Simulation summary

PBEsol run on Nb2PtNi in I4/mmm finished: c13 = 173.2 GPa, c33 = 384.0 GPa, c44 = 139.4 GPa, free-carrier plasma energy averaged over all directions = 6.420 eV, free-carrier plasma energy in the ab plane = 6.533 eV, Drude plasma energy ħω_p along the c axis = 6.186 eV
HSE06 run on orthorhombic TaNbV in Imma, #74 finished: calculated VBM–CBM gap = 0.00 eV
HSEsol run on Cu3PtNi2 in P3m1 finished: magnetic moment per atom = 0.31 μB/atom
PBEsol run on cubic MgScRuCu in F-43m, #216 (remark: without LO-TO splitting) finished: ω_max(Γ) = 301 cm-1
LDA run on CaSeO4 in I-4 (remark: doubtful) finished: hole eff. mass (directional harmonic avg.) = 6.154 m_0
r2SCAN run on MnAu4 in I4/m, on the lattice of TiAu4 (remark: without LO-TO splitting) finished: ω_max(Γ) = 161 cm-1
LDA run on hexagonal CsScS2 in P63/mmc, #194, at 6 GPa finished: volume per atom = 22.0 Å^3/atom
SOGGA11 run on tetragonal Ti2NbMg in P4/mmm, #123, on the lattice of Ti2NbIn finished: electronic density of states near the Fermi level (within about 0.2 eV) = 1.360 states/eV per atom, mean carrier speed at the Fermi energy = 2.478 10⁵ m/s
r2SCAN run on cubic Mg3TlN in Pm-3m, #221 finished: bulk elastic modulus = 78 GPa
RPA@r2SCAN run on PtSSe in P-3m1 finished: formation energy per atom = -0.42 eV per atom
N12 run on cubic Be4Se3O in P-43m, #215, -1% uniaxial strain along [110] finished: static dielectric constant κ = 8.2
GLLB-SC run on monoclinic ordered Mg0.25Zn0.75Se0.5Te0.5 in Cm, #8 finished: hole eff. mass (directional harmonic avg.) = 0.294 m_0
TM run on Sr3ZnAl3Si2 in P-62m finished: formation energy per atom = -0.28 eV per atom
Tersoff (force field) run on 8H-SiC in P63mc, -0.5% biaxial strain in the (0001) plane finished: volume per atom = 10.0 Å^3/atom; vs expt.: unstrained SiC (8-layer polytype, P63mc): volume 10.34 Å³/atom (diffraction)
PBEsol run on In2BiSbO8 in Immm finished: lowest Γ-point phonon frequency excluding acoustic modes (imaginary reported as negative) = 67.00 cm-1
HSE06 run on Ta4AlW5 in P4/mmm, +1% biaxial strain in the (001) plane finished: lowest Γ-point phonon frequency excluding acoustic modes (imaginary reported as negative) = 43.30 cm-1
AM05 run on PdAgZn2 in Fm-3m finished: lowest Γ-point phonon frequency excluding acoustic modes (imaginary reported as negative) = 138.2 cm-1
PBEsol run on cubic Sr4Ag in Pm-3m, #221 finished: volume per atom = 46.9 Å^3/atom
HSE06 run on Mg6SeO5 in P31m (remark: doubtful: it includes the strain energy of another functional's geometry) finished: energy of mixing ΔE_mix (reference states: MgSe and MgO, both in space group P63mc) = 72.97 meV atom⁻¹
DD-RSH-CAM run on orthorhombic Ga3Al3P4Sb2 in Pmm2, #25 finished: calculated minimum vertical band gap = 1.416 eV
PBEsol run on HfMoGe4 in C2/m finished: volume per atom = 16.1 Å^3/atom
N12 run on Hg4SSe2Te in I-42m finished: calculated VBM–CBM gap = 0.00 eV
HSE06 run on CaInAlCl4F2 in C2 finished: volume per atom = 25.5 Å^3/atom
PBEsol run on rhombohedral ordered In0.5Ga0.5AlO3 in R-3, #148 finished: Voigt–Reuss–Hill shear modulus = 90.94 GPa, Young's modulus E in the Hill approximation = 231.9 GPa, c11 = 372.2 GPa, c12 = 128.3 GPa, c13 = 74.96 GPa
PBEsol run on orthorhombic ScNi4Al in Cmmm, #65 (remark: without LO-TO splitting) finished: ω_max(Γ) = 459 cm-1
r2SCANh run on RbK2I3 in P-3m1 finished: calculated VBM–CBM gap = 5.00 eV
PBEsol run on trigonal Mg2Zn4S5Te in P3, #143 finished: bulk elastic modulus = 65 GPa
MACE-MPA-0 (machine-learned potential) run on Ti2GeSi3 in C2 finished: volume per atom = 14.5 Å^3/atom
r2SCAN run on monoclinic CuAl3 in C2/m, #12 finished: avg. NN distance at the Cu site (12 neighbors) = 2.734 Å
PET-OMAD-S (machine-learned potential) run on rhombohedral ordered Sc0.5In0.25Ga0.25N in R-3m, #166 finished: formation energy per atom = -1.01 eV per atom
LDA (VWN) run on rhombohedral KSnSb in R3m, #160 finished: calculated minimum vertical band gap = 0.338 eV
rVV10 run on monoclinic HfSnS3Se in Cm, #8, on the lattice of HfPtS3Se (remark: doubtful: it relaxed to a cell whose proportions differ from the given one's by over 8%) finished: calculated minimum vertical band gap = 1.038 eV